DFT results

Q: What does MACE-MPA-0 (machine-learned potential) give for HfZnGa2 in P4/mmm, tetragonal?
A: The elastic constant C44 is 76.98 GPa, the Poisson's ratio (Hill average) is 0.279, the longitudinal speed of sound in a polycrystal is 4.758 km/s, the transverse speed of sound in a polycrystal is 2.635 km/s and the elastic Debye temperature is 343.0 K.

Q: What does DFT (PBEsol) give for TiNbTaN3 in Cm, monoclinic?
A: The resistivity at 300 K is 28.3 μΩ cm.

Q: What does rVV10 give for Sr3Bi2S4Te2 in R-3m, rhombohedral?
A: The mean electron effective mass is 0.19 electron masses.

Task: estimate the PBEsol+SOC result for SnVS3Se in P3m1, trigonal.
Answer: net magnetic moment 0.09 μB per atom

Task: estimate the PET-MAD-S 1.6 (machine-learned potential) result for CaHfV2O8 in I-4m2, tetragonal.
Answer: shear modulus (Hill average) 61.02 GPa, Young's modulus (Hill average) 161.2 GPa, elastic constant C11 274.2 GPa, elastic constant C12 53.70 GPa, elastic constant C13 88.78 GPa and elastic constant C33 355.5 GPa

Task: estimate the DFT-LDA result for InB4NP4 in R3m.
Answer: hole mass (harmonic mean over directions) 0.429 m_e

Q: What does PET-MAD-S 1.6 (machine-learned potential) give for ordered BeSnP1.5As0.5 in C2, monoclinic?
A: The formation energy is -0.28 eV per atom.

Task: estimate the hybrid DFT (HSE06) result for Hf2ZrRh in P4/mmm, tetragonal.
Answer: density of states within about 0.2 eV of the Fermi level 0.692 states/eV per atom and mean Fermi velocity 4.231 10⁵ m/s

Task: estimate the r²SCAN+D3(BJ) result for Mg3BeS2Se2 in R3m, rhombohedral.
Answer: calculated smallest direct gap 3.269 eV

Q: What does hybrid DFT (HSE06) give for SrLaAgGe in F-43m, cubic?
A: The calculated band gap is 0.00 eV.

Q: What does SevenNet-0 (machine-learned potential) give for NbS (niobium monosulfide) in P-6m2, hexagonal ((10-10) in-plane biaxial strain of -2%)?
A: The volume is 15.6 Å³ per atom.
As measured, unstrained NbS (P-6m2) has a volume of 15.55 Å³/atom (diffraction).

Q: What does PBEsol0 give for K6O2S in P-31m (at 6 GPa)?
A: The volume is 22.5 Å³ per atom.